Computed values

formula, symmetry, case, experimental value, theory, remark, result
InGaAlN3, P3m1, -, -, PET-OMat-S (machine-learned potential), -, lowest zone-centre optic mode frequency (negative when imaginary) 92.13 1/cm; average lattice thermal conductivity at 300 K 71.12 W/m·K; 300 K lattice thermal conductivity (LTC) transverse to the c axis 81.57 W/m·K; lattice contribution to the c-axis thermal conductivity at 300 K 50.24 W/m·K; orientation-averaged phonon thermal conductivity at 300 K for isotopically pure material 75.13 W/m·K
MnRh4, I4/m, -, -, rMS-RPBEl, not the ground state, V/N 13.7 Å³/atom
In2Ga3BP6, Pmm2, -, -, HISS, -, computed Eg^dir 1.433 eV
GaB7N8, P3m1, -, -, HSE06, -, computed band gap 6.27 eV
Cu4As, I4/m, -2.4% uniaxial strain along [110], -, r²SCAN, without LO-TO splitting, highest Γ-point phonon frequency 210 1/cm
RuAu, Fddd, -, -, HSE06, -, V/N 15.1 Å³/atom
ordered GaP0.4As0.6, I-4m2, -, -, r²SCAN, -, calculated density 4.859 g/cm3; ⟨dNN⟩ 2.410 Å; lattice constant a 3.946 Å; lattice constant c 27.89 Å; average Ga-site bond length (4 nearest neighbors) 2.416 Å
CaInO2I, C2/m, -, -, LDA, -, lowest zone-centre optic mode frequency (negative when imaginary) 47.66 1/cm
AuMgBi, R-3m, -, -, r²SCAN, -, E_form -0.31 eV/atom
Sc3Ti3Ru2Al4, I4/mmm, -, -, r2SCAN+D3(BJ)-ATM, -, V/N 16.5 Å³/atom
MnPt5, P2/m, -, -, AM05, -, computed band gap 0.00 eV
ordered Mg0.5Zn0.5O, P-3m1, "+1% uniaxial strain along [0001], other dimensions held", "Mg0.5Zn0.5O (alloy, P63mc): band gap 4.5 eV (film)", DD-r2SCANH, -, computed band gap 4.73 eV
BaNi2Al2, C2/m, on the lattice of BaNi2Ga2, -, GGA-PBEsol, -, computed band gap 0.00 eV
ordered Cs0.5Rb0.5SrAs, P4mm, -, -, vdW-DF3-opt1, -, electron band mass 0.22 mₑ
Co2Pd5Pt, I4/mmm, -, -, GGA-PBEsol, -, magnetic moment 0.77 μB per atom
RbKGaF5, Pmmm, -, -, HISS+SOC, -, computed band gap 9.13 eV
YCrF6, R-3, -, -, GGA-PBEsol, -, maximum atom-resolved spin moment 2.489 Bohr magnetons
Cs2PdH2, I4/mmm, -, -, LDA, without LO-TO splitting, highest Γ-point phonon frequency 1766 1/cm
ordered Ba0.5Sr0.5PbBr4, P-1, -, -, rVV10, doubtful, electron band mass 0.55 mₑ
KLa2NbO6, C2/m, "+2% biaxial strain in the (001) plane, other dimensions held", -, PET-MAD-S 1.6 (machine-learned potential), -, lowest zone-centre optic mode frequency (negative when imaginary) 82.30 1/cm
Lu3Ni2Au, P4/mmm, -, -, BEEF-vdW, -, lowest zone-centre optic mode frequency (negative when imaginary) 48.09 1/cm
AgSbSe3, Cmcm, -, -, GGA-PBEsol, -, E_form -0.06 eV/atom
CsZnAs, P-6m2, -, -, MACE-MPA-0 (machine-learned potential), -, E_form -0.43 eV/atom
Cu2NiIn, P4/mmm, -, -, r²SCAN, -, "near-Fermi-level density of states (DOS, window half-width ≈ 0.2 eV) 0.462 states/eV per atom; average Fermi velocity 6.198 10⁵ m/s"